Computed values

Crystal  Space group  System  Functional  Remark  Result  observed
SSe₃SnTi  #6  two-dimensional structure, 3 ML  PBE+D3(BJ)  -  work function 5.73 eV  -
Cu₂SSe  #156  -  DFT (r2SCAN)  -  density of states within about 0.4 eV of the Fermi level 0.338 states/eV per atom  -
(112̄0) Al₂MgN₂ surface  #166  9.1 Å thin film  SCAN  -  electron affinity 3.15 eV  -
Fe₂Ni  #164  -  DFT (LDA)  -  density of states within about 0.2 eV of the Fermi level 1.401 states/eV per atom; mean Fermi velocity 2.456 10⁵ m/s; spin polarisation near the Fermi level -50.12 %; largest spin moment on one atom 2.389 μB  -
InAlCO  P3m1  (11-20) surface, 3.4 Å film  DFT-PBEsol  -  electron affinity 4.65 eV  -
(1 0 0) η2-AlCu surface  #12  6.0 Å thin film  revPBE  -  density of states within about 0.2 eV of the Fermi level 0.409 states/eV per atom  -
(112̄0) CuTa surface  #166  9.8 Å thin film  DFT (LDA)  -  density of states within about 0.2 eV of the Fermi level 0.795 states/eV per atom  -
GeMg₂N₄Si  #7  O_N (site 1 of 4), 1 of 16 replaced  DFT (LDA)  -  lattice constant a 5.046 Å; lattice constant b 5.434 Å; lattice constant c 8.228 Å; mean distance from the doped site to its 4 nearest neighbours 2.025 Å; change in volume per atom 1.166 %  -
(1 0 0) Bi₂OSr₄ surface  #139  10.1 Å thin film  DFT-PBE  -  theoretical smallest direct gap 0.156 eV  -
Mo4S5Se3  P3m1  Bi substituting for S (site 5 of 5), 1 in 15  revPBE  doubtful  net spin moment of the cell 0.473 μB; largest spin moment on one atom 0.066 μB  -
Al₂InO₆Sc  #146  -  AM05  -  theoretical widest gap near the Fermi level 3.640 eV; theoretical gap between filled and empty levels 3.640 eV  -
orthorhombic PtSi  #62  -  DFT-PBEsol  doubtful: it includes the strain energy of another functional's geometry  formation energy -0.70 eV per atom  formation enthalpy -120 kJ/mol (298.15 K)
AlAsGa₃P₃  #160  neutral Va_Ga (site 3 of 3), 32-atom supercell  DFT-PBE  doubtful  net spin moment of the cell 0.988 μB  -
(1 0 0) Mg₃O₄Zn surface  #139  6.4 Å thin film  DFT (LDA)  -  theoretical smallest direct gap 2.979 eV  -
AlAs₃GaIn  #156  Sn_In, 1 of 4 replaced  DFT-PBEsol  doubtful  substitution energy 0.78 eV  -
(1 0 0) GaIn₃Te₄ surface  #121  12.4 Å thin film  DFT-PBE  doubtful: it includes the strain energy of another functional's geometry  surface energy 0.12 J/m²  -